First-principles data

| formula | symmetry | case | functional | remark | result | experiment |
|---|---|---|---|---|---|---|
| BiPd | Cmc21 | +0.5% uniaxial strain along [100] | PBE | - | electronic density of states near the Fermi level (within about 0.4 eV) 0.471 states/eV per atom; strain energy per atom 0.087 meV/atom; longitudinal stress in uniaxial tension (+) or compression (−) 0.214 GPa | - |
| Mn4O5 | Cmcm | - | PBE | not the ground state | electronic density of states near the Fermi level (within about 0.4 eV) 0.437 states/eV per atom; spin polarisation in the vicinity of the Fermi level 59.27 %; maximum spin magnetic moment on a single atom 4.011 Bohr magnetons | - |
| Mo3NbSe8 | #25 | - | LAK | doubtful | electronic density of states near the Fermi level (within about 0.4 eV) 0.246 states/eV per atom | - |
| ordered WVS1.5Se2.5 | #6 | on the lattice of W2Mo2S3Se5 | optB88-vdW | doubtful | electronic density of states near the Fermi level (within about 0.4 eV) 0.502 states/eV per atom | - |
| MnSrSO2 | #123 | - | PBE | - | electronic density of states near the Fermi level (within about 0.4 eV) 0.302 states/eV per atom; maximum spin magnetic moment on a single atom 2.617 Bohr magnetons | - |
| Sn4Cu3Au | #51 | +1% biaxial strain in the (001) plane | r²SCAN | - | electronic density of states near the Fermi level (within about 0.4 eV) 0.327 states/eV per atom; strain energy per atom 1.448 meV/atom; avg. in-plane stress (+ = tension) 1.322 GPa | - |
| hP12-tungsten diboride | #194 | -1.6% biaxial strain in the (10-10) plane | r²SCAN | - | electronic density of states near the Fermi level (within about 0.4 eV) 0.244 states/eV per atom; strain energy per atom 12.19 meV/atom; avg. in-plane stress (+ = tension) -13.42 GPa | - |
| Fe4SnGe7 | Amm2 | +1% biaxial strain in the (100) plane | PBEsol | - | electronic density of states near the Fermi level (within about 0.4 eV) 0.539 states/eV per atom; spin polarisation in the vicinity of the Fermi level -26.34 %; maximum spin magnetic moment on a single atom 1.285 Bohr magnetons; strain energy per atom 2.305 meV/atom; avg. in-plane stress (+ = tension) 2.819 GPa | - |
| CoIrRu | #156 | at 12 GPa | PBE | - | electronic density of states near the Fermi level (within about 0.4 eV) 1.154 states/eV per atom; maximum spin magnetic moment on a single atom 1.245 Bohr magnetons | - |
| ordered Hf0.5Zr0.5NbO4 | #82 | - | LDA | doubtful | electronic density of states near the Fermi level (within about 0.4 eV) 0.613 states/eV per atom | - |
| ordered Zr0.25Ti0.75MoSi2 | #5 | -0.75% uniaxial strain along [100] | PBEsol | - | electronic density of states near the Fermi level (within about 0.4 eV) 0.607 states/eV per atom; strain energy per atom 0.361 meV/atom; longitudinal stress in uniaxial tension (+) or compression (−) -0.793 GPa | - |
| ZrCo6SiGe5 | #183 | - | PBEsol | - | electronic density of states near the Fermi level (within about 0.4 eV) 0.699 states/eV per atom | - |
| Al5In3P2N2Sb4 | Cm | - | PBEsol | - | electronic density of states near the Fermi level (within about 0.4 eV) 0.260 states/eV per atom | - |
| Ni2FeMnP2 | #31 | +1% biaxial strain in the (001) plane | PBEsol | - | electronic density of states near the Fermi level (within about 0.4 eV) 0.688 states/eV per atom; spin polarisation in the vicinity of the Fermi level -49.30 %; maximum spin magnetic moment on a single atom 1.849 Bohr magnetons; strain energy per atom 1.971 meV/atom; avg. in-plane stress (+ = tension) 3.132 GPa | - |
| Ni9Fe2Mn | #164 | +3% biaxial strain in the (0001) plane, other dimensions held | PBE | - | electronic density of states near the Fermi level (within about 0.4 eV) 0.813 states/eV per atom; spin polarisation in the vicinity of the Fermi level -41.61 %; maximum spin magnetic moment on a single atom 3.256 Bohr magnetons | - |
| β-Fe2PO5 | - | at 2.5 GPa | LDA | - | electronic density of states near the Fermi level (within about 0.4 eV) 0.558 states/eV per atom; maximum spin magnetic moment on a single atom 3.835 Bohr magnetons | Fe2PO5 (Pnma) at ambient pressure: ordered moment = 4.22 μB (for Fe, the larger of two iron sites, at 12.1 K) |
| NbTa2Hf3C6 | #12 | +2% biaxial strain in the (001) plane | PBE | - | electronic density of states near the Fermi level (within about 0.4 eV) 0.294 states/eV per atom; strain energy per atom 16.23 meV/atom; avg. in-plane stress (+ = tension) 10.74 GPa | - |
| ZrNbSi2O8 | #119 | - | PBE | doubtful | electronic density of states near the Fermi level (within about 0.4 eV) 0.241 states/eV per atom | - |
| TaSi5C5Sn | P3 | +3% uniaxial strain along [11-20] | PBEsol | - | electronic density of states near the Fermi level (within about 0.4 eV) 0.224 states/eV per atom | - |
| W3VGeSi7 | Imm2 | - | PBE | - | electronic density of states near the Fermi level (within about 0.4 eV) 0.253 states/eV per atom | - |
| AuInO | #67 | - | PBE+U+D3(BJ) | - | electronic density of states near the Fermi level (within about 0.4 eV) 0.132 states/eV per atom | - |
| gamma′-Fe4C | - | spins ferromagnetic | r²SCAN | - | electronic density of states near the Fermi level (within about 0.4 eV) 0.731 states/eV per atom; spin polarisation in the vicinity of the Fermi level -57.50 %; maximum spin magnetic moment on a single atom 3.134 Bohr magnetons | - |
| NiCoMo2P2 | #189 | +3% shear strain between [0001] and [1-100] | PBE | doubtful: the average over energy may be far from the value at the Fermi level itself, and can even change the other way | electronic density of states near the Fermi level (within about 0.4 eV) 0.637 states/eV per atom | - |
| Nb4CN3 | #156 | - | MS2 | - | electronic density of states near the Fermi level (within about 0.4 eV) 0.407 states/eV per atom | - |
| Ta2Si4C5 | #166 | at 3 GPa | rVV10 | - | electronic density of states near the Fermi level (within about 0.4 eV) 0.181 states/eV per atom | - |
| CoRh | #166 | - | PBE | - | electronic density of states near the Fermi level (within about 0.4 eV) 1.407 states/eV per atom; maximum spin magnetic moment on a single atom 1.853 Bohr magnetons | - |
| ordered Ta0.5Nb0.5Se0.5S0.5Te | #156 | at 8 GPa | r2SCAN+D3(BJ) | - | electronic density of states near the Fermi level (within about 0.4 eV) 0.727 states/eV per atom | - |
| ordered Hf0.5Zr0.5Si0.5Ge0.5 | #6 | - | WC | - | electronic density of states near the Fermi level (within about 0.4 eV) 0.338 states/eV per atom | - |
| MnGa4 | Im-3m | - | RPBE | doubtful | electronic density of states near the Fermi level (within about 0.4 eV) 0.337 states/eV per atom | - |
| In5GaN6 | #187 | - | LDA | - | electronic density of states near the Fermi level (within about 0.4 eV) 0.159 states/eV per atom | - |
| Sr2FeO3Cl | P4/nmm | -3% uniaxial strain along [110] | PBEsol | doubtful | electronic density of states near the Fermi level (within about 0.4 eV) 0.306 states/eV per atom; spin polarisation in the vicinity of the Fermi level -59.20 % | - |
| Ti2WNbO8 | #6 | - | vdW-DF | - | electronic density of states near the Fermi level (within about 0.4 eV) 0.472 states/eV per atom | - |